When Bi-IV (+0.8% biaxial strain in the (001) plane) is calculated with PBEsol, the unit cell dimension a is 11.43 Å, the lattice constant b is 6.717 Å, the cell parameter along the c axis is 6.495 Å, the density ρ is 11.13 g/cc, the ⟨d_NN⟩ is 3.296 Å and the minimum first-shell coordination distance d_min of Bi is 3.259 Å. Experimentally, Bi (Cmce) has a = 4.53, c = 4.87 Å (film, 1 layer, 295 K, STM, on the paper's own axes). Experimentally, unstrained Bi (rhombohedral, R-3m) has a density of 9.78 g/cm³ (293 K). When Ti7NiSi8 (Cm, #8) is calculated with PBEsol, the minimum first-shell coordination distance d_min of Si is 2.368 Å and the longest Si–X distance (X = first-shell neighbor) is 2.777 Å. When Ruddlesden–Popper KLaTiO4 is calculated with MACE-MPA-0 (machine-learned potential), the mean atomic volume is 14.6 Å³/atom. When KLaTiO4 (P4/nmm) is measured, the volume is 14.20 Å³/atom (298 K, diffraction). We ran r2SCAN+rVV10 on rocksalt PbSe (Fm-3m, #225) (remark: without LO-TO splitting) and found that its highest Γ-point phonon frequency is 53 1/cm. As measured, PbSe (Fm-3m) has a zone-centre TO phonon of 44 cm⁻¹ (300 K). When SrTiNi2As2 (R3m, #160) is calculated with PET-OMat-S (machine-learned potential), the mean atomic volume is 18.8 Å³/atom. We ran GFN1-xTB (tight binding) on Ge (at 8 GPa) and found that its mean atomic volume is 22.3 Å³/atom. Experiment gives Ge (Fd-3m) at ambient pressure a volume of 22.64 Å³/atom (298 K, diffraction). We ran PBE+D3(BJ) on Ta2WS6 (Cm, #8) (+1% biaxial strain in the (001) plane) and found that its mean atomic volume is 18.5 Å³/atom. When GeSi5 (P3m1, #156) is calculated with HSE06, the calculated direct gap E_g,dir is 2.155 eV. When LiNiO2 (P4/mmm) (+0.75% biaxial strain in the (110) plane) is calculated with PBEsol, the N(E) within ~0.2 eV of E_F is 0.693 states/eV per atom, the average Fermi velocity is 3.534 10⁵ m/s, the largest local magnetic moment (spin contribution) is 0.000 μB, the strain-induced change in total energy is 0.896 meV atom⁻¹ and the direction-averaged in-plane stress σ_ip (positive for tension) is 2.885 GPa. When Fe2P-type BaI2 is calculated with PBEsol, the bulk modulus B is 26 GPa. We ran PBEsol+D3(BJ) on a sheet of SnSSe (-0.75% uniaxial strain in its plane, at right angles to a shortest lattice vector) and found that its calculated direct gap E_g,dir is 1.305 eV. When TaNb2C3 (P-6m2, #187) (+1.2% biaxial strain in the (0001) plane) is calculated with PBEsol, the N(E) within ~0.4 eV of E_F is 0.431 states/eV per atom, the strain-induced change in total energy is 6.580 meV atom⁻¹ and the direction-averaged in-plane stress σ_ip (positive for tension) is 6.603 GPa.